Simulation summary

In the lab, ZnAs (Pbca) at ambient pressure shows a volume of 19.46 Å³/atom (100 K, diffraction). At the DFT (PBEsol) level, ZnAs [Pbca] (at 16 GPa) shows a volume per atom of 16.3 Å^3/atom.

At the BEEF-vdW level, RuAsP [Pmn21, #31] (biaxially strained by +3% in the (001) plane) shows an E_strain of 30.19 meV/atom and an avg. in-plane stress (+ = tension) of 9.601 GPa.

At the r2SCAN+D3(BJ)-ATM level, CsRb2MgI5 [Immm, #71] (remark: without LO-TO splitting) shows an ω_max(Γ) of 216 cm-1.

At the PET-OMat-S (machine-learned potential) level, Sc2NbZn [P4/mmm, #123] (biaxially strained by -1.2% in the (100) plane) shows an E_strain of 2.594 meV/atom and an avg. in-plane stress (+ = tension) of -1.772 GPa.

According to PET-OMAD-S (machine-learned potential), ordered Cd0.5Zn0.5Se0.75Te0.25 [Pm, #6] has a formation energy of -0.54 eV per atom.

According to DFT (PBEsol), AgSnSeF [P4/nmm, #129] has a calculated minimum direct energy gap of 1.202 eV.

At the DFT (PBEsol) level, Al2AsSb [I-42d] shows a calculated band-gap energy of 1.16 eV.

At the BEEF-vdW level, ordered InP0.8Sb0.2 [I-4m2, #119] (biaxially strained by -3% in the (001) plane) shows an E_strain of 12.71 meV/atom and an avg. in-plane stress (+ = tension) of -2.436 GPa.

At the DFT (PBEsol) level, Sr4HfGe3O12 [P-1, #2] (remark: doubtful) shows a harmonic average of the effective mass of holes over crystal directions of 1.246 m_e.

According to PET-MAD-S 1.6+D3(BJ) (machine-learned potential), HgI2Br [P1, #1] has a B_0 of 10 GPa.

According to r2SCAN+D3(BJ), MoWReS5Te [Cm, #8] has a formation energy of -0.71 eV per atom.

At the DFT (PBEsol) level, ThCr2Si2-type BaRu2As2 [I4/mmm, #139] shows a volume per atom of 20.7 Å^3/atom.

At the GW (G₀W₀@r2SCAN) level, AsF4 [P1, #1] shows a calculated minimum direct energy gap of 9.008 eV.

According to MACE-MPA-0 (machine-learned potential), CdSc3O [Pm-3m, #221] has a formation energy of -1.47 eV per atom.

At the N12-SX level, Zn6S2TeSe3 [P1, #1] shows a calculated band-gap energy of 2.54 eV.

According to DFT (PBEsol), MgIn2O4 [R3m, #160] has a lowest optical phonon frequency at Γ (imaginary shown as negative) of 91.18 cm-1, an average lattice thermal conductivity at 300 K of 15.04 W/m-K, an in-plane (⊥ c) lattice thermal conductivity at 300 K of 15.85 W/m-K, a c-axis κ_lat at 300 K of 13.44 W/m-K and an isotropic average of the lattice thermal conductivity tensor at 300 K in the absence of isotopic disorder of 15.08 W/m-K.

According to PBEsol+DMFT, NiGe [P6/mmm, #191] has a maximum long-time d-shell magnetic moment in the paramagnetic phase of 0.056 μB, a maximum instantaneous local moment of a d shell of 0.983 μB and a mass enhancement factor of 1.176.

According to DFT (PBEsol), Ag3SF2 [C2/m] has a calculated band-gap energy of 0.00 eV.

At the HSE12s level, LaTiC [Pmmn, #59] shows a calculated band-gap energy of 0.00 eV.

According to DFT (PBEsol), BeHgS2 [P-4m2, #115] (remark: without LO-TO splitting) has an ω_max(Γ) of 532 cm-1.

At the r2SCAN meta-GGA level, trigonal BaSi2 [P-3m1, #164] (-2.4% uniaxial strain parallel to [11-20]) shows a density of states within about 0.2 eV of the Fermi energy of 0.282 states/eV per atom, an average v_F of 5.738 10⁵ m/s, a ħω_p (directional average) of 3.391 eV, a ρ_0λ averaged over transport directions of 28.99 10⁻¹⁶ Ω m², an E_strain of 4.398 meV/atom and a uniaxial tensile stress (negative in compression) of -2.444 GPa.

At the MS2 level, ZrTaC2 [P4mm, #99] shows a density of states within about 0.4 eV of the Fermi energy of 0.266 states/eV per atom.

According to PET-OMat-S (machine-learned potential), NbRh3Ga2 [P4/mmm, #123] has a formation energy of -0.61 eV per atom.

According to DFT (PBEsol), SnPb3 [Pm-3m] (remark: doubtful) has an enthalpy of mixing ΔH_mix with respect to pure Fm-3m lead and Fm-3m tin of 10.86 meV/atom, a transverse elastic wave velocity in the polycrystal of 1.100 km s⁻¹ and a θ_D from elastic constants of 120.1 K.